Crystal; Space group; experimental value; Theory; Volume [Å³/atom]
CrSr₃N₃; P6₃/m, hexagonal; -; MACE-MPA-0 (machine-learned potential); 19.9
pyrite-type CoTe₂; -; CoTe2 (Pnnm): volume 21.60 Å³/atom (diffraction); PET-OMAD-S (machine-learned potential); 20.1
Ti₂SrBaO₆; R3m, rhombohedral; -; PBEsol; 12.3
WSiC₂; R3m, rhombohedral; -; PET-OMat-S (machine-learned potential); 11.7
B2 AlNi; Pm3̄m, cubic; volume 11.96 Å³/atom (diffraction); PBEsol; 11.7
TiZrO₄; Pmn2₁, orthorhombic; -; MACE-MPA-0 (machine-learned potential); 19.5
V₂MgO₆; C2/m, monoclinic; volume 11.28 Å³/atom (diffraction); PBEsol; 13.2
MgO; F-43m; MgO (Fm-3m): volume 9.34 Å³/atom (296 K, diffraction); PET-MAD-S 1.6 (machine-learned potential); 11.9